PBE0 gives Cu2CdSiO4 in C2/m (on the lattice of Cu2ZnSiO4) a theoretical bandgap of 3.22 eV. HSE06 predicts that CsK3Pb4O6 in R3 has a polycrystalline P-wave velocity of 2.441 km/s, a transverse wave speed cT in a polycrystalline solid of 1.425 km/s and an elastic Debye temperature θD of 163.6 K. DD-RSH-CAM gives MgSc2Se2Te2 in P1 (on the lattice of MgGa2Se2Te2) a theoretical bandgap of 2.38 eV. In the lab, BAs (F-43m) shows a volume of 13.63 Å³/atom (diffraction). GFN1-xTB (tight binding) gives wurtzite BAs a cell volume per atom of 13.1 Å³ per atom.